First-principles data

## triclinic Na8Tl7Ni8BF48 (space group P1)
hybrid DFT (HSE06) results
volume per atom: 14.2 Å³/atom

## trigonal Al3LuSiC4 (space group P3m1)
hybrid DFT (HSE06) results
calculated bandgap energy: 1.35 eV

## tetragonal Ir3Mn (space group I4/mmm)
DFT (r2SCAN) results
calculated bandgap energy: 0.00 eV

## monoclinic Zr2Hf3N4(31-2) surface (space group C2/m)
DFT (r2SCAN) results
γ_surf: 1.63 J m⁻²

## FeAlSi (space group I4mm)
DFT (r2SCAN) results
D_calc: 5.08 g/cm³
energy relative to competing phases: 39 meV/atom
cohesive energy per atom: 4.54 eV per atom
electronic density of states at the Fermi level N(E_F): 0.18 per eV per atom

## monoclinic K3LaP2O8 (space group P21/m)
r²SCAN, with faces that a learned potential relaxed and DFT didn't results
E_form of a 5 nm particle from MLFF-relaxed slabs not re-relaxed in DFT: -2.747 eV per atom

## orthorhombic AlPt2 (space group Pmma)
DFT (r2SCAN) results
ΔH_f: -0.91 eV per atom
experiment: formation enthalpy = -264 kJ/mol (quoted from the de Boer 1988 and Pretorius 1991 compilations)

## triclinic TaMnCa2O6 (space group P-1)
DFT (r2SCAN) results
D_calc: 5.85 g/cm³
energy relative to competing phases: 1 meV/atom
cohesive energy per atom: 6.28 eV per atom
experiment: CaMn0.5Ta0.5O3 (alloy, orthorhombic perovskite, Pnma): density = 5.811 g/cm³ (X-ray density)

## tetragonal V3Ta2Si3 (space group I4cm)
DFT (r2SCAN) results
mean energy for a set of vacant lattice sites: 2.11 eV

## trigonal Ga2Ni4Ti3(12-33) surface (space group P-3m1), non-spin-polarized
DFT (r2SCAN) results
γ_surf: 2.13 J m⁻²

## LaNi2Si (space group R-3m)
DFT (r2SCAN) results
modulus of elasticity in shear: 28 GPa
modulus of elasticity in tension: 78 GPa

## C40 NbSi2
DFT (r2SCAN) results
elongation of the Wulff shape: 1.09
particle flatness (Wulff model): 1
⟨γ⟩_Wulff: 2.007 J m⁻²
ΔE_f (5 nm particle): -0.302 eV per atom
sphericity (Wulff construction): 0.95

## Cs12PbHg11Sb12Se36 (space group Cm)
HSEsol results
calculated bandgap energy: 1.67 eV

## Pb15Zr16GeO48 (space group Imm2)
hybrid DFT (HSE06) results
net magnetic moment μ: 0.00 Bohr magnetons per atom

## rhombohedral Sn3Bi2Se6 (space group R-3m)
hybrid DFT (HSE06) results
calculated bandgap energy: 0.43 eV

## TaMoO4 (space group Cmmm)
r²SCAN+U results
volume per atom: 12.0 Å³/atom

## rutile (TiO2)
r²SCAN+U+rVV10 results
volume per atom: 10.4 Å³/atom
experiment: volume = 10.38 Å³/atom (diffraction)

## tetragonal TaHf4N4 (space group I4/m)
DFT-PBEsol results
D_calc: 14.26 g/cm³
energy relative to competing phases: 48 meV/atom
electronic density of states at the Fermi level N(E_F): 0.30 per eV per atom

## TaZn3 (space group Pm-3m), (211) surface
DFT-PBEsol results
work function Φ: 4.26 eV

## hexagonal Cu2Pt3Ca (space group P6/mmm)
DFT (r2SCAN) results
net magnetic moment μ: 0.00 Bohr magnetons per atom

## Mg4Ag5Cd (space group P4/mmm)
DFT (r2SCAN) results
volume per atom: 18.1 Å³/atom

## monoclinic NiTaCs2S4 (space group C2/c)
r²SCAN+rVV10 results
ΔH_f: -1.27 eV per atom

## monoclinic Na2AgAl3P6S18 (space group C2)
r²SCAN+rVV10 results
ΔH_f: -0.68 eV per atom

## orthorhombic Ga3Pt2Ba(110) surface (space group Cmcm)
DFT (r2SCAN) results
work function Φ: 2.85 eV